| Crystal | Symmetry | Case | measured | Functional | Result |
|---|---|---|---|---|---|
| Y2ScInN4 | P2/m | - | - | GGA-PBEsol | density 6.240 g cm⁻³; average nearest-neighbour interatomic distance 2.329 angstrom; cell parameter a 5.744 angstrom; b-axis lattice constant 3.345 angstrom; unit-cell parameter c 5.818 angstrom; interaxial angle β in the conventional cell 110.5 ° |
| B11 TiCu | - | at 1.5 GPa | - | EAM (force field) | min. optical phonon freq. at Γ (imag. as negative) 170.6 1/cm |
| ordered AlP$_{0.75}$As$_{0.25}$ | Amm2, #38 | - | - | DFT-LDA | calculated min. direct gap 1.291 eV |
| Cd$_2$ZnF$_6$ | Immm, #71 | at 12 GPa | - | rev-vdW-DF2 | calculated min. direct gap 3.471 eV |
| FeCoPtNi | Pmmm | -1.6% biaxial strain in the (010) plane | - | optB88-vdW | near-Fermi-level density of states (DOS, window half-width ≈ 0.2 eV) 0.734 states/eV per atom; avg. Fermi velocity v$_F$ 3.710 10⁵ m/s; spin polarisation near the Fermi level -46.79 %; highest spin moment of any atom 2.920 μ_B; strain energy 5.833 meV per atom; mean in-plane stress (negative in compression) -4.177 GPa |
| Cd$_2$HgS$_3$ | I-4m2, #119 | +1% equibiaxial strain in (001) | - | PET-OMat-S+D3(BJ) (machine-learned potential) | strain energy 0.666 meV per atom; mean in-plane stress (negative in compression) 0.411 GPa |
| vacancy-ordered double perovskite potassium hexaiodoplatinate(IV) | Fm-3m, #225 | - | - | GGA-PBE | formation energy per atom -0.89 eV atom⁻¹ |
| K2SnTe3 | Cmce | -2.25% biaxial strain in the (010) plane | - | r2SCAN0 | calculated min. direct gap 2.539 eV |
| tetragonal bismuth oxide bromide | - | (001) biaxial strain, ε$_∥$ = +2.4%, ε$_⊥$ = 0 | unstrained BiOBr (P4/nmm): band gap = 2.65 eV (powder, diffuse-reflectance absorption edge) | HSE06@PBE | calculated E$_{gap}$ 2.91 eV |
| Ta$_2$Ru$_3$Co$_3$ | Pmmm, #47 | - | - | r2SCAN+rVV10 | near-Fermi-level density of states (DOS, window half-width ≈ 0.2 eV) 0.973 states/eV per atom |
| alpha-gallium(III) oxide | R-3c, #167 | - | a = 4.98, c = 13.43 Å (α), density = 6.44 g/cm³ (α, X-ray density) | r²SCAN | cell parameter a 4.998 angstrom; unit-cell parameter c 13.47 angstrom; density 6.407 g cm⁻³; average nearest-neighbour interatomic distance 1.932 angstrom; minimum first-shell coordination distance d$_{min}$ of O 1.932 angstrom; distance from oxygen to the furthest atom in its first coordination sphere 2.075 angstrom |
| ordered Hf$_{0.5}$Zr$_{0.5}$Cl$_4$ | P2, #3 | - | - | PBE+D3(BJ) | cell volume per atom 27.4 Å3/atom |